crystal & space group & system & observed & functional & remark & ΔH$_{f}$ [eV/atom] \\
\hline
YScInGaN$_{4}$ & P2/m, #10 & - & - & GGA-PBEsol & doubtful: it includes the strain energy of another functional's geometry & -0.89 \\
Mo4OSSe3Te3 & Pm & - & - & GGA-PBE & doubtful: it includes the strain energy of another functional's geometry & -0.51 \\
In$_{4}$AsP$_{2}$Sb & P-42m, #111 & - & - & r²SCAN & - & -0.31 \\
RbKAg$_{8}$Te$_{3}$Se$_{3}$ & Pmm2, #25 & - & - & r²SCAN & doubtful: it includes the strain energy of another functional's geometry & -0.36 \\
YScN$_{2}$ & P4/mmm, #123 & - & - & r²SCAN & doubtful: it includes the strain energy of another functional's geometry & -1.99 \\
TeMoO$_{6}$ & P4/mmm, #123 & - & - & LDA & doubtful & -1.68 \\
Cd2SiO4 & Pbam & - & - & GGA-PBE & - & -1.63 \\
Y3Sc4N7 & R3m & - & - & r²SCAN & - & -2.04 \\
Li3TlTe3 & Pm-3m & - & - & GGA-PBEsol & - & -0.49 \\
GeSc$_{2}$Te$_{4}$ & I-4m2, #119 & - & - & GGA-PBE & doubtful: it includes the strain energy of another functional's geometry & -0.78 \\
LaTiSi2 & Pmn21 & - & - & PET-OMat-S (machine-learned potential) & - & -0.61 \\
Sr$_{2}$Pt$_{5}$Cd$_{5}$ & Amm2, #38 & - & - & r²SCAN & doubtful: it includes the strain energy of another functional's geometry & -0.55 \\
K2MgZnF6 & Fm-3m & - & - & GGA-PBEsol & - & -2.92 \\
TiNiCuZn & P4mm, #99 & - & - & PET-OMat-S (machine-learned potential) & - & -0.23 \\
MoSeTe & P63mc & sheet, 1 layer & - & PET-OMat-S+D3(BJ) (machine-learned potential) & - & -0.34 \\
BiSbSeTe$_{2}$ & R3m, #160 & - & - & MACE-MPA-0+D3(BJ) (machine-learned potential) & - & -0.27 \\
Na$_{2}$CoSnO$_{4}$ & C2/m, #12 & - & - & r²SCAN & doubtful: it includes the strain energy of another functional's geometry & -1.71 \\
Sc$_{3}$Ta$_{3}$AlGaN$_{2}$ & Amm2, #38 & - & - & LDA & doubtful: it includes the strain energy of another functional's geometry & -0.99 \\
GaAl2PAs2 & P3m1 & - & - & PET-MAD-S 1.6 (machine-learned potential) & - & -0.59 \\
AgSe$_{3}$ & Im-3m, #229 & - & - & revPBE+D3(BJ) & - & -0.01 \\
TaW$_{2}$MoS$_{8}$ & Pmm2, #25 & - & - & optB86b-vdW & doubtful: it includes the strain energy of another functional's geometry & -1.05 \\
Fe$_{6}$Sn$_{3}$SiGe$_{2}$ & P3m1, #156 & - & - & LAK & doubtful: it includes the strain energy of another functional's geometry & 0.31 \\
columbite TiO$_{2}$ & - & - & TiO2 (phase not stated): formation enthalpy = -938.7 kJ/mol (298 K) & SCAN & doubtful: it includes the strain energy of another functional's geometry & -3.39 \\
Sb$_{2}$Se$_{3}$ & Pnma, #62 & - & formation enthalpy = -127.7 kJ/mol, or -0.2647 eV/atom (298 K) & r²SCAN+rVV10 & doubtful: it includes the strain energy of another functional's geometry & -0.28 \\
MgY2C2 & P-6m2 & - & - & GGA-PBEsol & - & 0.20 \\
silver subfluoride (Ag$_{2}$F) & - & - & formation enthalpy = -211 kJ/mol (298.15 K) & GGA-PBEsol & - & -0.67 \\
ordered CdS$_{0.5}$Se$_{0.5}$ & Cm, #8 & - & - & r²SCAN & - & -0.77 \\
r-BN & R3m, #160 & - & formation enthalpy = -247.6 kJ/mol (r-BN (rhombohedral), 298 K, derived from measured w-BN to r-BN transformation enthalpy, transformation enthalpy calorimetry) & rVV10 & - & -1.33 \\
TiSi & Cmmm, #65 & - & TiSi (Pnma): formation enthalpy = -143 kJ/mol (mass spectrometry) & GGA-PBEsol & - & -0.62 \\
InGa$_{3}$Al$_{3}$P$_{7}$ & Cm, #8 & - & - & GGA-PBEsol & - & -0.44 \\
Sn$_{3}$PtS$_{2}$Se$_{6}$ & - & freestanding sheet & - & PET-OMat-S (machine-learned potential) & - & -0.37 \\
ordered Hf$_{0.5}$Ti$_{0.5}$Si & P2$_{1}$/m, #11 & - & - & r²SCAN & doubtful: it includes the strain energy of another functional's geometry & -0.80 \\